C8H8ClNO2 (P21): calculated and measured properties

Volume: measured: 10.68 Å³/atom (293 K, diffraction) | calculated: r2SCAN+rVV10 9.75 Å³/atom